LaPdIn2 (Cmcm): theory against experiment

Volume: calculated: PBEsol 23.01 Å³/atom; MACE-MPA-0 (machine-learned potential) 24.22 Å³/atom; PBE 24.29 Å³/atom; r2SCAN 23.85 Å³/atom; HSE06 23.82 Å³/atom; LDA 22.3 Å³/atom; SOGGA 22.74 Å³/atom | expt.: 23.24 Å³/atom (diffraction)